As2Te3 (arsenic telluride) (P2_1/c) by G0W0 from r²SCAN (with r²SCAN's spin-orbit coupling added) -> theoretical lowest direct energy gap at the G0W0 level including spin–orbit interaction 1.62 eV, smallest vertical gap minus band gap by single-shot GW including spin-orbit effects 0.14 eV
ordered Mg0.5Zn0.5As2 (F222) by r²SCAN, on the structure from HSE06, of the electrons alone, at long wavelengths -> index of refraction computed with r²SCAN 3.332, r2SCAN birefringence 0.317
Li6CaMg2Cu (R-3m) by r²SCAN -> crystal density 1.51 g cm⁻³, E_hull (compound itself excluded from the hull) 65 meV per atom, cohesive energy (E_coh) 1.87 eV per atom, N(E_F) 0.45 per eV per atom
CaNiAsH2 (Immm) by r²SCAN -> formation energy -0.5 eV per atom
rhombohedral cesium germanium iodide by a switching path -> intrinsic coercive field 1.4 MV/cm
Ba5Zr3Ti2O15 (R-3m) by r²SCAN, of the electrons alone, at long wavelengths -> refraction index 2.235, birefringence 0.002
NbS2ICl (P-1) by HSE -> theoretical direct band gap 2.41 eV
PbFCl-type barium hydride chloride by vdW-DF-cx -> volume 22 Å3/atom [observed: volume 23.32 Å³/atom (diffraction)]
NaI (sodium iodide) (P6_3/mmc) by a fit to the RPA's screening (on r²SCAN's bands) -> screening wave vector 1.13 Å⁻¹
B3 beryllium selenide by PBEsol, at 300 K with vibrations -> mean atomic volume at T = 300 K from the PBEsol functional with lattice vibrations 17.07 Å3/atom
Ti2Os (Cmcm) by GGA-PBEsol -> formation energy -0.5 eV per atom
Cs2Se (cesium selenide) (Pnma) by r²SCAN -> net spin moment 0.0 Bohr magnetons per atom
Bi2O2(TeO3) (Aem2) by r²SCAN+rVV10 (remark: without LO-TO splitting) -> maximum zone-center phonon frequency (no LO-TO splitting) 766 cm-1 [observed: Bi2O2(TeO3) (Aem2): highest zone-centre phonon 762 cm⁻¹ (nanostructure, 20 nm, Raman)]
HoOBr (holmium oxybromide) (P4/nmm) by r²SCAN+D4 -> low-frequency dielectric constant 12
Li2SrMgSb2 (P-3m1) by r²SCAN -> formation energy -0.9 eV per atom
NaCaAs (F-43m), temperature: 300 by Boltzmann equation in PET-MAD, on a structure that the potential relaxed and DFT didn't -> average lattice thermal conductivity at 300 K from the Boltzmann transport equation with a machine-learned potential 7.10 W m-1 K-1, BTE-calculated κ_latt in the direction of easiest heat flow at 300 K (ML interatomic potential) 7.10 W m-1 K-1, Boltzmann-transport lattice thermal conductivity κ_l along the poorest-conducting direction at 300 K from a machine-learned force field 7.10 W m-1 K-1, MLIP-based Boltzmann-transport lattice thermal conductivity anisotropy (highest/lowest direction) at 300 K 1.00, MLIP-BTE average κ_lat at 300 K with no isotope scattering 7.15 W m-1 K-1, phonon ⟨Γ/ω⟩ at 300 K (MLIP, BTE) 1.2 %